DFT results

crystal  symmetry  case  measured  method  theoretical band gap [eV]
rhombohedral PbAt₂  No. 166  two-dimensional (2D) nanosheet, layer number N = 1  -  TASK  3.36
Pd4AuIn  C2/m  (100) surface, 4.2 Å film  -  LDA  0.00
monoclinic In₂Sb₂TeS₅  No. 8  -  -  HSE06+D3(BJ)  1.10
rhombohedral Si₄C₃Sn  No. 160  (11-20) surface plane, 8.3 Å slab  -  PBEsol  0.00
ScAuIn  P-6m2  (11-20) surface, 4.7 Å film  -  r²SCAN+SOC  0.00
tetragonal intermetallic Sr₂MgAu  No. 123  (110) surface plane, 13.4 Å slab  -  PBEsol  0.00
Au₃SbBi₂  -  (100)-cut slab, ~14 Å slab cut parallel to {11-20} of the hexagonal parent structure, with Sn occupying the outermost Bi sites  -  HISS  0.00
thallium cadmium antimonide (TlCdSb)  -  (010)-cut slab, around 10 Å in thickness  -  HSE06  0.51
tetragonal hafnium vanadium germanide (HfVGe)  No. 129  (001) surface plane, 14.4 Å slab  -  HSE06  0.00
orthorhombic CdHgSeTe  No. 26  -  -  BEEF-vdW  0.00
cubic Ag  No. 225  (311) surface plane, 9.8 Å slab  bulk Ag (Fm-3m): band gap = 0 eV (a metal, no gap)  HSE06  0.00
tetragonal intermetallic TiPtAu  No. 129  (110) surface plane, 9.5 Å slab  -  HSE06  0.00
monoclinic intermetallic RhPtPd₄  No. 12  (001) surface plane, 8.4 Å slab  -  HSE12  0.00
tetragonal intermetallic Ti₄CoCu₃  No. 107  -  -  HSE06  0.00
RbKZnSi  Amm2  -  -  GW (G0W0 from r²SCAN)  1.12
monoclinic intermetallic Pt₂Pd₃Zn₂  No. 12  -  -  mBEEF  0.00